Calculated properties

Q: What does HISS give for TlInTiF₆ (Cm)?
A: The computed band gap is 3.8 eV.

Task: estimate the PBEsol+DMFT result for AlPtNi₁₂Cu₂ (I4/mmm).
Answer: largest lasting magnetic moment of any d shell in the paramagnetic regime 0.324 μB, maximum short-time (τ = 0) d-shell moment 1.033 μB and quasi-particle mass in units of the bare band mass 2.005

Task: estimate the DFT-PBEsol result for Sr2AgZn (Pm).
Answer: N(E) within ~0.4 eV of EF 0.715 states/eV per atom

Q: What does DFT-PBEsol give for a film, in (101̄0) orientation, of CrIr₅ (thickness ≈ 12 Å, indexed as {11-20} in the underlying hexagonal cell, Co substituted for the outermost Ir) (remark: doubtful)?
A: The workfunction is 4.7 eV.

Q: What does HSEsol give for the (100) surface of LaAg3Al (I4mm) (8.6 Å film)?
A: The workfunction is 3.6 eV.

Q: What does DFT-PBEsol give for the (11-20) surface of Cd4HgSTe4 (R3m) (4.5 Å film)?
A: The surface energy is 0.2 J/m^2.

Q: What does SOGGA11 give for Sc₂AsPO₆ (R3m)?
A: The effective mass of electrons is 2.55 m_0.

Task: estimate the v2-sregTM result for a neutral vacant Si site (site 1 of 7) in ordered Ge₀.₀₆₂₅Si₀.₉₃₇₅ (R3) (supercell size: 32 atoms).
Answer: N(E) within ~0.4 eV of EF 0.178 states/eV per atom

Q: What does hybrid DFT (HSE06) give for SrPd₃Si (P4/nmm)?
A: The N(E) within ~0.4 eV of EF is 0.294 states/eV per atom.

Q: What does DFT-PBEsol give for W at the Ti position (site 2 of 2) in Ti₃NbGe₈ (C222) (site fraction 1/6)?
A: The substitution energy E_sub is 1.8 eV.

Q: What does r2SCAN+SOC give for a neutral N interstitial in Ta₄Nb₄CN₃ (P3m1) (supercell size: 48 atoms)?
A: The N(E) within ~0.4 eV of EF is 0.414 states/eV per atom.

Q: What does HSE03 give for ramsdellite titanium dioxide?
A: The computed minimum direct band gap is 3.925 eV.
When TiO2 (anatase, I41/amd) is measured, the smallest direct gap is 3.98 eV (experiment quoted from earlier work).

Q: What does hybrid DFT (HSE06) give for Sb at the Sn position in Cu₂HgSnTe₄ (I4̄2m) (site fraction 1/4)?
A: The computed energy separation between the highest filled and lowest empty states is 0.000 eV.

Task: estimate the r2SCAN+D3(BJ) result for SnGeSSe3 (P3m1).
Answer: computed energy separation between the highest filled and lowest empty states 0.165 eV

Task: estimate the DFT (r2SCAN) result for a neutral Ga-on-La antisite in LaGaSe2 (Pmc21) (32-atom cell, from the pure elements).
Answer: E_f 5.9 eV

Q: What does DFT (r2SCAN) give for the (010) surface of Ru2Co3Ni2 (Cm) (8.9 Å film)?
A: The computed band gap is 0.0 eV.

Q: What does HSEsol give for a Fe₃PtNi₂(1 1 0) slab (P4/mmm) (t_film = 5.5 Å)?
A: The net spin moment is 1.9 μB per atom.

Q: What does hybrid DFT (HSE06) give for Cd₂Mn₃O₈ (C2/m) (remark: not the ground state)?
A: The mean atomic volume is 11 Å^3/atom.
In the lab, Cd2Mn3O8 (C2/m) shows a volume of 11.22 Å³/atom (diffraction).

Q: What does DFT-PBEsol give for MnIn (P4/mmm)?
A: The net spin moment is 1.4 μB per atom.

Q: What does DFT (r2SCAN) give for In₂Ga₂N₃As (P3m1)?
A: The unit cell dimension a is 3.561 angstrom, the lattice parameter c is 11.71 angstrom, the crystal density is 6.276 g/cm3, the average nearest-neighbor distance ⟨dNN⟩ is 2.065 angstrom and the shortest interatomic distance is 1.928 angstrom.

Task: estimate the DFT (LDA) result for a Ti₄IrAu(1 1 0) slab (P4/mmm) (t_film = 6.4 Å).
Answer: workfunction 3.7 eV

Q: What does HISS give for the (001) surface of Ca4LaSe5 (I4/mmm) (14.8 Å film)?
A: The workfunction is 2.4 eV.

Q: What does mBEEF give for K2CdGeSe4 (I-42m)?
A: The computed minimum direct band gap is 2.557 eV.

Q: What does DFT (LDA) give for Ir at the Co position in FeCoNiAl (F4̄3m) (site fraction 1/8) (remark: doubtful: it includes the strain energy of another functional's geometry)?
A: The substitution energy E_sub is -0.1 eV.

Q: What does DFT (LDA) give for a neutral vacant C site in HgC₄N₂H₄Br₂ (C2/m) (supercell size: 26 atoms)?
A: The maximum local spin moment is 0.587 μB.

Q: What does r2SCAN+D3(BJ)-ATM give for a Zr₃Ga₃Al(1 0 0) slab (C2/m) (t_film = 9.7 Å) (remark: doubtful: it includes the strain energy of another functional's geometry)?
A: The surface energy is 1.9 J/m^2.

Task: estimate the r2SCAN+D3(BJ)-ATM result for Cl at the Se position (site 2 of 10) in a sheet of Hf₃ZrTiSe₁₀ (site fraction 1/20).
Answer: substitution energy E_sub -0.8 eV

Task: estimate the HISS result for a LaZnPS(112̄0) slab (R3̄m) (t_film = 6.5 Å).
Answer: conduction band minimum below the vacuum level 2.6 eV

Q: What does hybrid DFT (HSE06) give for Al substituting for Zn (next to 2 Zn) in Sr3Zn3Ga (P-1) (1 in 12)?
A: The N(E) within ~0.4 eV of EF is 0.534 states/eV per atom.

Task: estimate the DFT (r2SCAN) result for La4Rh3 (I-43d).
Answer: unit cell dimension a 8.989 angstrom
As measured, it has a = 8.961 Å (diffraction).

Q: What does r2SCAN+rVV10 give for Ru at the Rh position in Rh₂Pd (I4/mmm) (site fraction 1/18)?
A: The N(E) within ~0.4 eV of EF is 1.501 states/eV per atom.

Q: What does DFT-PBEsol give for Ag₃Cd₂BiO₆ (C2/m)?
A: The mean atomic volume is 16 Å^3/atom.